Calculated properties

[BEEF-vdW, with its ensemble's spread] α-BeSO4: formation energy from the elements = -1.79 eV/atom [measured: formation enthalpy = -288.05 kcal/mol (α, 298 K)]
[revPBE] antifluorite Be2B: formation energy from the elements = 0.04 eV/atom [measured: formation enthalpy = -16.7 kcal/mol (298 K)]
[vdW-DF2] Na3WO4Cl (P4/nmm): formation energy from the elements = -2.44 eV/atom
[revPBE] CsCl-type LaAg: formation energy from the elements = -0.27 eV/atom
[optB86b-vdW] 2H-MoSe2 (P63/mmc): formation energy from the elements = -0.68 eV/atom [measured: formation enthalpy = -234.2 kJ/mol (powder, 298.15 K, fluorine-combustion calorimetry)]
[PBE0] orthorhombic LaScO3 (Pnma): formation energy from the elements = -3.71 eV/atom
[DFT (PBEsol)] Ru2TiSi (Fm-3m): formation energy from the elements = -0.92 eV/atom
[HSE06+D3] Ca12Al14O33 (I-4): formation energy from the elements = -3.19 eV/atom [measured: Ca12Al14O33 (I-43d): formation enthalpy = -19374 kJ/mol (298 K)]
[hybrid DFT (HSE06)] Sr3Ga3TaSi2O14 (P321): formation energy from the elements = -2.78 eV/atom
[BEEF-vdW, with its ensemble's spread] B2 TiCo: formation energy from the elements = -0.39 eV/atom [measured: formation enthalpy = -82.6 kJ/mol (298 K, direct synthesis calorimetry)]
[vdW-DF2] half-Heusler ZrNiSn: formation energy from the elements = -0.57 eV/atom
[MACE-MPA-0 (a learned potential that was trained on PBE), at its own relaxed structure and not DFT's] A-type Pr2O3 (P-3m1): formation energy from the elements = -3.25 eV/atom [measured: formation enthalpy = -1820 kJ/mol, or -3.78 eV/atom (A-type (hexagonal), 298.15 K)]
[DFT (PBE)] GdAs (Fm-3m): formation energy from the elements = -1.54 eV/atom [measured: formation enthalpy = -74.4 kcal/mol (NaCl structure)]
[DFT (PBEsol)] Re4Si7 (Cm): formation energy from the elements = -0.49 eV/atom
[DFT (PBEsol)] alpha-YAl3: formation energy from the elements = -0.45 eV/atom [measured: formation enthalpy = -186 kJ/mol, or -0.481 eV per atom (give or take 0.019, at 298 K, by high-temperature Calvet calorimetry)]
[DFT (PBE)] Ru2VGe (Fm-3m): formation energy from the elements = -0.34 eV/atom
[rev-vdW-DF2] Cs2ZnGe3Te8 (P212121): formation energy from the elements = -0.39 eV/atom
[PBE+D3] FeB-type YNi (Pnma): formation energy from the elements = -0.43 eV/atom
[HSE06+D3] SrGa2S4 (Fddd): formation energy from the elements = -1.39 eV/atom
[revPBE+D3] rock-salt VN: formation energy from the elements = -1.05 eV/atom [measured: formation enthalpy = -217.3 kJ/mol (B1)]
[revPBE] awaruite (FeNi3): formation energy from the elements = -0.10 eV/atom
[DFT-LDA] DyFeO3 orthoferrite: formation energy from the elements = -2.76 eV/atom [measured: formation enthalpy = -1370 kJ/mol (298.15 K, solid-state electrochemical cells and DSC)]
[revPBE+D3] L21 Fe2MnSi: formation energy from the elements = -0.47 eV/atom
[B3LYP] Heusler Pd2ZrAl (Fm-3m): formation energy from the elements = -0.93 eV/atom
[RPBE] chalcopyrite CuInS2: formation energy from the elements = -0.45 eV/atom [measured: formation enthalpy = -221.7 kJ/mol]
[BEEF-vdW, with its ensemble's spread] H4B2O4 (P21/c): formation energy from the elements = -1.32 eV/atom [measured: H4B2O4 (phase not stated): formation enthalpy = -335.6 kcal/mol (single crystal, 298 K, reaction calorimetry)]
[vdW-DF-cx] Magnéli phase Ti4O7: formation energy from the elements = -3.13 eV/atom [measured: formation enthalpy = -3389.6 kJ/mol (298 K)]
[vdW-DF3-opt2] KBaB5O9 (P21/c): formation energy from the elements = -2.70 eV/atom
[DFT (r2SCAN)] ZrSe3 (P21/m): formation energy from the elements = -1.24 eV/atom
[r²SCAN-L] trigonal SbI3: formation energy from the elements = -0.36 eV/atom [measured: formation enthalpy = -100.4 kJ/mol, or -0.2601 eV/atom (hexagonal, 298 K)]
[vdW-DF3-opt2] chalcopyrite CuAlTe2: formation energy from the elements = -0.32 eV/atom
[vdW-DF2] chalcopyrite AgGaSe2: formation energy from the elements = -0.45 eV/atom [measured: formation enthalpy = -239.4 kJ/mol (298 K, EMF)]